DFT results

compound, symmetry, case, theory, remark, result, experiment
Sc5AgS8, F-43m, -, r2SCAN meta-GGA, -, electron band mass 0.67 m_0, -
ordered Ca2Sb0.5As0.5, P4/mmm, -, r2SCAN meta-GGA, -, DOS near E_F (about ±0.2 eV) 0.425 states/eV per atom; free-carrier plasma energy averaged over all directions 3.082 eV; Drude plasma frequency for light polarized in the basal plane 3.041 eV; intraband plasma energy for polarisation parallel to the c axis 3.164 eV; ρ × λ (directional average) 27.12 10⁻¹⁶ Ω m²; basal-plane resistivity scaling figure of merit (ρ_0λ) 27.56 10⁻¹⁶ Ω m², -
InSnSb, F-43m, -, r2SCAN meta-GGA, without LO-TO splitting, highest-frequency Γ mode without LO–TO splitting 99 cm⁻¹, -
Ca2NiAuN, P4/mmm, -, SevenNet-l3i5 (machine-learned potential), without LO-TO splitting, highest-frequency Γ mode without LO–TO splitting 685 cm⁻¹, -
CaTl2Cl4, C2/m, -, SevenNet-l3i5 (machine-learned potential), -, E_f -1.6 eV per atom, -
BaMg2O3, Immm, -2.25% biaxial strain in the (010) plane, r2SCAN meta-GGA, -, E_strain 9.887 meV/atom; direction-averaged in-plane stress σ_ip (positive for tension) -5.354 GPa, -
Ca2Nb2O7, Cmc21, -, r2SCAN meta-GGA, without LO-TO splitting, highest-frequency Γ mode without LO–TO splitting 887 cm⁻¹, -
AgCuMnSiTe4, I-4, -, GGA-PBEsol, -, E_f 0.0 eV per atom, -
GaAl2N3, Imm2, +2% (001) biaxial strain, r2SCAN meta-GGA, -, lowest q = 0 optical phonon frequency ν_opt (minus sign if imaginary) 232.5 cm⁻¹; orientation-averaged phonon thermal conductivity at 300 K 101.2 W/m-K; lattice thermal conductivity (κ_xx + κ_yy + κ_zz)/3 at 300 K with one isotope per element 105.8 W/m-K, -
Ca3N2 (tricalcium dinitride), C2/m, -, HSEsol, -, computed E_g (direct) 2.535 eV, "Ca3N2 (α, anti-bixbyite, Ia-3): band gap = 1.55 eV"
MnPd2Pb, Fm-3m, +1.2% (001) biaxial strain, r2SCAN meta-GGA, -, net magnetization 1.1 Bohr magnetons per atom, -
TaNb2W3, P4/mmm, -, GGA-PBEsol, -, E_f -0.1 eV per atom, -
L12 MnNi3, -, uniaxial strain ε = -1% along [110], PET-OMat-S (machine-learned potential), -, average volume per atom 11 A^3/atom, unstrained MnNi3 (Pm-3m): volume = 11.60 Å³/atom (diffraction)
ZnZr2Sn, I4/mmm, -, GGA-PBEsol, -, computed E_g 0.0 eV, -
Mg2HgZn2Te5, R3m, at p = 1 GPa, HSE06 hybrid DFT, -, computed E_g (direct) 1.505 eV, -
Hg3S2Te, Imm2, -, GGA-PBEsol, doubtful: two programs disagree under PBEsol, orientation-averaged phonon thermal conductivity at 300 K 0.767 W/m-K; lattice thermal conductivity (κ_xx + κ_yy + κ_zz)/3 at 300 K with one isotope per element 0.769 W/m-K, -